Simulation summary

HSE06 predicts that the (001) facet of monoclinic SbVO4 in P2_1/c, monoclinic (slab thickness = 10.3 Å) (remark: not the ground state; doubtful) has an electron affinity of 4.59 eV. rev-vdW-DF2 gives an ultrathin sheet of monoclinic Ge2SeTe in P2_1/m, monoclinic (1-layer) a cleavage energy of 0.49 J/m2. PBEsol predicts that the (010) facet of orthorhombic PdNaKS2 in Cmc2_1, orthorhombic (slab thickness = 22.0 Å) has an electron affinity of 3.38 eV. MS-PBEl gives tetragonal Zn6Cu4PdNi in I4/mmm, tetragonal (remark: doubtful: it includes the strain energy of another functional's geometry) an energy of mixing from NiCu2Zn3 and PdCu2Zn3 in the P4/mmm structure of 12.51 meV/atom. PBEsol gives a slab model of the (100) surface of AlCo2Ti (slab thickness of about 9 Å, indexed in the ordered cell, Al atoms nearest the surface replaced with Mg) (remark: doubtful: the cells may be in different spin or electronic states, so their differences needn't come from the stated change) a work function of 3.95 eV. r2SCAN gives a neutral V vacancy in a sheet of VCdI4 (36-atom cell) a net spin moment of the cell of 13 μB and a largest spin moment on one atom of 2.743 μB. HSE06 predicts that the (100) facet of tetragonal ScTe4 in P4/mcc, tetragonal (slab thickness = 12.6 Å) has an electron affinity of 4.59 eV. rVV10 gives the (100) surface of TiVN in P4/nmm (4.5 Å film) a density of states within about 0.2 eV of the Fermi level of 0.697 states/eV per atom. HSE06 predicts that a neutral Si antisite on the Fe site in trigonal Fe2Si3 in P-3m1, trigonal (30-atom supercell) has a density of states within about 0.4 eV of the Fermi level of 0.284 states/eV per atom. LDA predicts that Te substituting for P in monoclinic In5P2As3 in C2, monoclinic (1/6 substitution) (remark: doubtful: it includes the strain energy of another functional's geometry) has a substitution energy of 0.61 eV. SevenNet-l3i5+D3(BJ) (machine-learned potential) gives SnPtO4 in C2/m a volume of 12.8 Å³/atom. PBEsol gives a neutral Mg-site vacancy in monoclinic MgBaSiS4 in P2_1/m, monoclinic (supercell size: 28 atoms, reference: pure elements) a formation energy of 3.52 eV. PBEsol predicts that orthorhombic BiIn5Mg2 in Pbam, orthorhombic has a lowest optical phonon at the zone centre (negative if imaginary) of 19.48 cm⁻¹. HSE03 predicts that rhombohedral Ti4Hf3CN6 in R3m, rhombohedral has a density of states within about 0.4 eV of the Fermi level of 0.298 states/eV per atom. r2SCAN gives O substituting for N in Ti4SnSiN2 in P-6m2 (1 in 8) a density of states within about 0.4 eV of the Fermi level of 0.566 states/eV per atom. HSE06 predicts that RbHI2 in I4/mcm has a volume of 39.5 Å³/atom. rev-vdW-DF2 predicts that In substituting for Ge in orthorhombic MgGeN2 in Pna2_1, orthorhombic (1/8 substitution) has a calculated widest gap near the Fermi level of 2.425 eV and a calculated gap between filled and empty levels of 0.000 eV. In the lab, MgGeN2 (Pna21) shows a band gap of 4.28 eV (film, optical transmittance). HSE06 predicts that a neutral Rh-site vacancy (14-fold site) in tetragonal Al6CoRh3Ru2 in I4/mmm, tetragonal (supercell size: 24 atoms, reference: pure elements) (remark: doubtful: it includes the strain energy of another functional's geometry) has a formation energy of 3.21 eV. PBEsol gives the (010) facet of orthorhombic Ni3PdPtFe5 in Amm2, orthorhombic (slab thickness = 5.4 Å) a work function of 4.85 eV. PBEsol predicts that Sb substituting for Po in tetragonal ZnLiFrPo2 in I-4m2, tetragonal (1/10 substitution) has a net spin moment of the cell of 0.964 μB and a largest spin moment on one atom of 0.235 μB. HSE06 predicts that orthorhombic Al6Pd4NbHf5 in Amm2, orthorhombic has a formation energy of -0.57 eV/atom. HSE06 predicts that monoclinic IrLa4O7 in C2/m, monoclinic has a density of states within about 0.4 eV of the Fermi level of 0.120 states/eV per atom. PBEsol predicts that P substituting for N (site 3 of 4) in trigonal W4NbCN4 in P3m1, trigonal (8.33% P-doped) has a density of states within about 0.4 eV of the Fermi level of 0.394 states/eV per atom. HSE06+D3(BJ) predicts that 1T'-WTe2 in P2_1/m, monoclinic has a calculated band gap of 0.00 eV. Experimentally, WTe2 (1T' monolayer, Pmn21) has a band gap of 0.06 eV (monolayer, film, doped, ARPES). r2SCAN predicts that the (110) surface of NiAg8 in I4/mmm (6.0 Å film) has a density of states within about 0.2 eV of the Fermi level of 0.379 states/eV per atom. HSE06 gives a neutral Rh antisite on the Cu site in tetragonal Cu4Rh2La in I4/mmm, tetragonal (28-atom supercell) (remark: doubtful: the cells may be in different spin or electronic states, so their differences needn't come from the stated change) a density of states within about 0.4 eV of the Fermi level of 0.536 states/eV per atom. MACE-MPA-0 (machine-learned potential) predicts that the (11-20) facet of rhombohedral AlAu2Ca in R-3m, rhombohedral (slab thickness = 8.9 Å) has a surface energy of 0.78 J/m2. TPSSh gives Na substituting for Ta (site 1 of 2) in hexagonal Ta4SrO11 in P6_322, hexagonal (1/8 substitution) a calculated widest gap near the Fermi level of 3.294 eV, a calculated gap between filled and empty levels of 0.000 eV, a net spin moment of the cell of 4 μB and a largest spin moment on one atom of 0.481 μB. r2SCAN gives CaRhIrSn2 in P4/nmm a density of states within about 0.2 eV of the Fermi level of 0.485 states/eV per atom. HSE06 gives Gd substituting for Ca in tetragonal Ru2Ca2O7 in I4_1/amd, tetragonal (1/8 substitution) a density of states within about 0.4 eV of the Fermi level of 0.087 states/eV per atom, a spin polarisation near the Fermi level of -83.55 % and a largest spin moment on one atom of 6.894 μB. MACE-MPA-0 (machine-learned potential) gives Co substituting for Fe in tetragonal Al3FeRu4 in P4/mmm, tetragonal (1/4 substitution) a substitution energy of 0.66 eV. HSE06+D3 gives orthorhombic At in Cmce, orthorhombic a lattice constant a of 8.069 Å, a lattice constant b of 4.740 Å, a lattice constant c of 10.01 Å, a density of 7.285 g/cm³, a mean distance to the nearest neighbour of 2.933 Å and a mean spacing of the layers of 4.035 Å.